DFT results

According to r²SCAN+rVV10, the (10-11) surface plane of rhombohedral NiCu [R-3m, no. 166] (8.5 Å film) has a work function of 4.68 eV.
According to DFT (r2SCAN), triclinic Ru7SSi8 [P1, no. 1] (close pair) (remark: doubtful: a label or description may not fit the structure that was computed) has an interaction energy of the pair (negative for attraction) of -1.111 eV.
According to N12, ilmenite NiTiO3 [R-3] (remark: not the ground state) has a largest spin moment on one atom of 1.475 μB. In experiments on it, the ordered moment is 2.25 μB (ilmenite, for Ni).
According to DFT (r2SCAN), a neutral Co-on-Pt antisite in Sc2Co3Pt [P63/mmc] (36-atom cell) has a density of states within about 0.4 eV of the Fermi level of 0.715 states/eV per atom, a spin polarisation near the Fermi level of -38.15 %, a net spin moment of the cell of 21.33 μB and a largest spin moment on one atom of 1.554 μB.
According to DFT (PBEsol), the (010) surface plane of monoclinic TiV4Cr [C2/m, no. 12] (10.4 Å film) has a density of states within about 0.2 eV of the Fermi level of 1.467 states/eV per atom.
According to DFT (r2SCAN), a Ni-for-Cr substitution (Ni_{Cr}) in hexagonal Cr2GaN [P6_3/mmc, no. 194] (1 in 16) (remark: doubtful) has a substitution energy of 0.76 eV.
According to hybrid DFT (HSE06), a Zn-for-In substitution (Zn_{In}) in orthorhombic Ba5Pt2In [Fmmm, no. 69] (1 in 4) has a substitution energy of 0.94 eV.
According to DFT (r2SCAN), monoclinic CaCu2Sb2O4Se2 [C2/m, no. 12] has a density of states within about 0.4 eV of the Fermi level of 0.343 states/eV per atom.
According to DFT (PBEsol), a Pt-for-Ir substitution (Pt_{Ir}) in tetragonal YTiNbIr2 [I-4m2, no. 119] (1 in 10) has a density of states within about 0.4 eV of the Fermi level of 0.674 states/eV per atom.
At the MS2 level, a C-for-N substitution (C_{N}) (next to 6 W) in hexagonal W2MoN3 [P-6m2, no. 187] (1 in 12) shows a density of states within about 0.4 eV of the Fermi level of 0.484 states/eV per atom.
At the DFT (PBEsol) level, the (11-20) surface plane of trigonal CsRhSe2 [P-3m1, no. 164] (9.7 Å film) shows an electron affinity of 2.84 eV.
At the DFT (r2SCAN) level, the (010) surface plane of orthorhombic ScWO4 [Cmmm, no. 65] (6.9 Å film) shows a surface energy of 0.75 J/m².
According to DFT (PBEsol), a neutral Ge vacancy (next to 4 Ni and 4 Pt) in Pt3Ni3Ge4 [Amm2] (30-atom cell) has a density of states within about 0.4 eV of the Fermi level of 0.447 states/eV per atom.
According to RS-DDH, beta-silver mercury iodide has a calculated widest gap near the Fermi level of 2.618 eV and a calculated gap between filled and empty levels of 2.618 eV. In experiments on Ag2HgI4 (I-4), the band gap is 2.45 eV (nanostructure, diffuse reflectance).
According to DFT (r2SCAN), a La-for-Ca substitution (La_{Ca}) (12-fold site) in trigonal Ca3Pd9B2Ge [P-3, no. 147] (1 in 9) has a substitution energy of -0.34 eV.
According to DFT (PBEsol), a neutral Ge monovacancy (V_{Ge}) (site 2 of 3) in orthorhombic strontium digermanide (24-atom cell, Ge-rich) (remark: doubtful) has a defect formation energy of 1.24 eV.
At the r²SCAN+SOC level, triclinic ordered Ge0.1875Si0.8125 [P1, no. 1] shows a calculated widest gap near the Fermi level of 0.603 eV and a calculated gap between filled and empty levels of 0.603 eV.
At the DFT (LDA) level, a Cu-for-Ti substitution (Cu_{Ti}) in B2 TiRu [Pm-3m, no. 221] (25% Cu) shows a density of states within about 0.4 eV of the Fermi level of 0.679 states/eV per atom.
At the r²SCAN+D3(BJ) level, a P-for-As substitution (P_{As}) (site 1 of 3) in orthorhombic In8N3As5 [Pmm2, no. 25] (1 in 10) shows a substitution energy of 0.05 eV.
According to r²SCAN+SOC, rhombohedral Sc2Zr3Zn2 [R3m, no. 160] (remark: doubtful: the average over energy may be far from the value at the Fermi level itself, and can even change the other way) has a density of states within about 0.2 eV of the Fermi level of 0.509 states/eV per atom.
According to hybrid DFT (HSE06), tetragonal ordered Sc0.5Ga0.25Al0.25N [I-4, no. 82] has a calculated widest gap near the Fermi level of 3.994 eV and a calculated gap between filled and empty levels of 3.994 eV.
At the HSE12 level, an ultrathin sheet of rhombohedral Zr3TaS8 [R-3m, no. 166] (1 layer) shows a calculated band gap of 0.00 eV.
At the DFT (r2SCAN) level, orthorhombic CoGa2Al6 [Immm, no. 71] shows an energy of formation of -0.16 eV per atom.
According to TASK, trigonal Hf2NbC3 [P-3m1, no. 164] has a density of states within about 0.4 eV of the Fermi level of 0.217 states/eV per atom.
According to DFT (r2SCAN), cubic Hf3TiN [Pm-3m, no. 221] has a Poisson's ratio (Hill average) of 0.254, a longitudinal speed of sound in a polycrystal of 4.961 km/s, a transverse speed of sound in a polycrystal of 2.850 km/s and an elastic Debye temperature of 363.0 K.
At the r²SCAN+D3(BJ) level, C54 titanium disilicide shows a density of states within about 0.4 eV of the Fermi level of 0.347 states/eV per atom.
According to DFT (PBEsol), MgHgS2 [R-3m] has a calculated widest gap near the Fermi level of 1.527 eV and a calculated gap between filled and empty levels of 1.527 eV.
At the HSEsol level, the (101) surface plane of tetragonal RhAuIn4 [P4/mmm, no. 123] (14.8 Å film) (remark: doubtful: it includes the strain energy of another functional's geometry) shows a surface energy of 0.93 J/m².
At the DFT (PBEsol) level, the (11-20) surface plane of trigonal Cr2NbMoN4 [P3m1, no. 156] (4.2 Å film) shows a density of states within about 0.2 eV of the Fermi level of 0.758 states/eV per atom.
At the r²SCAN+D3(BJ)-ATM level, the (11-20) surface plane of trigonal CsCdTlCl6 [P312, no. 149] (13.6 Å film) shows an electron affinity of 5.15 eV.
According to hybrid DFT (HSE06), a Mn-for-Ta substitution (Mn_{Ta}) in monoclinic Ta2WGe3Si3 [C2, no. 5] (1 in 6) has a density of states within about 0.4 eV of the Fermi level of 0.190 states/eV per atom.
According to GAM, a Br-for-Se substitution (Br_{Se}) (next to 3 Ta) in a sheet of VTaCSe2 (5.56% Br) has a density of states within about 0.4 eV of the Fermi level of 0.333 states/eV per atom.